Computed values

compound, symmetry, case, theory, remark, result, observed
ordered Ga₀.₈₇₅Al₀.₁₂₅Se₀.₆₂₅S₀.₃₇₅, P3m1, at p = 2 GPa, HSE06+D3, -, computed band gap 1.8 eV, -
RaAgSF, P4/nmm, -, PET-MAD-S 1.6 (machine-learned potential), -, bulk modulus 50 GPa, -
Pd₄W, I4/m, -, DFT-PBEsol, -, elastic constant C33 334.6 GPa; elastic constant C44 133.0 GPa; Poisson's ratio (Hill average) 0.326; longitudinal speed of sound in a polycrystal 5.179 km/s; transverse speed of sound in a polycrystal 2.629 km/s; elastic Debye temperature 359.6 K, -
HfZr, P-6m2, +1% biaxial strain in the (0001) plane, SevenNet-l3i5 (machine-learned potential), -, lowest optical phonon at the zone centre (negative if imaginary) 68.28 cm⁻¹, -
Hf₂O₈TiV, C222, same cell size and shape as TiHf₂NbO₈, SOGGA11, -, net magnetic moment 0.1 μB per atom, -
Be₃MgSe₄, P4̄3m, -, DFT-PBEsol, -, computed band gap 2.6 eV, -
AgMnS₄Ti, Imma, -, hybrid DFT (HSE06), -, largest spin moment on one atom 3.985 μB, -
Mg₆W, Fm3̄m, -, DFT (r2SCAN), -, Poisson's ratio (Hill average) 0.283; longitudinal speed of sound in a polycrystal 5.145 km/s; transverse speed of sound in a polycrystal 2.831 km/s; elastic Debye temperature 336.1 K, -
Cs₂CuKRb₂Sb₂, R3̄m, biaxially strained by +1% in the (101̄0) plane, DFT (r2SCAN), -, volume 42 Å³ per atom, -
Ga2Sb2Te5Se, P1, on the lattice of Ga2Al2Te5Se, hybrid DFT (HSE06), -, computed band gap 0.7 eV, -
Hf₂O₇V₂, C2/m, -, DFT (r2SCAN), doubtful, hole mass (harmonic mean over directions) 3.958 m_e, -
AgAlSc₄Zn₂, C2/m, "ordered, space group R3̄m", BEEF-vdW, -, density of states within about 0.4 eV of the Fermi level 0.857 states/eV per atom, -
O₃Sb₂, Pccn, -2.25% axial strain in the [001] direction, DFT-PBEsol, doubtful, lattice constant b 12.25 Å, "O3Sb2 (valentinite (orthorhombic), Pccn): a = 4.917, b = 12.478, c = 5.414 Å (300 K, powder XRD full-profile refinement, on the paper's own axes)"
GeN₂Sc₃, P6₃/mmc, at p = 1.5 GPa, AM05, -, density of states within about 0.4 eV of the Fermi level 0.204 states/eV per atom, -
Ge₄Ti₃Zr₂, P2₁/c, -, PET-OMat-S (machine-learned potential), -, bulk modulus 127 GPa, -
calcium ferrite-type Al₂CaO₄, Pnma, biaxially strained by +3% in the (001) plane, HSE06+BSE, -, refractive index at 589 nm with excitons 1.898, unstrained Al2CaO4 (P21/c): refractive index 1.643 (at 589 nm)
In2Ga3Al2Sb7, R3m, -, DFT-PBEsol, -, formation energy -0.1 eV per atom, -
Sc4Ru3Pd, I4/mmm, -, GAM, -, formation energy -0.5 eV per atom, -
GeNi₂Si₃Zr₃, Cm, -, r²SCAN-L, doubtful: it includes the strain energy of another functional's geometry, formation energy -0.8 eV per atom, -
ferroelectric LiO₃Ta, -, -, r²SCAN0, -, computed band gap 6.4 eV, band gap 4.7 eV
BaHSI, P63mc, -, DFT (r2SCAN), -, mean electron effective mass 0.75 electron masses, -
ordered CsZn₀.₅Cd₀.₅As, P4̄m2, -, SCAN, -, formation energy -0.5 eV per atom, -
GeHfO₃, P4mm, -, PET-OMAD-S (machine-learned potential), -, volume 13 Å³ per atom, -
rock-salt NY, -, biaxially strained by -0.5% in the (111) plane, revTPSS, -, "energy relative to the unstrained cell 0.968 meV/atom; mean in-plane stress, positive in tension -1.887 GPa", -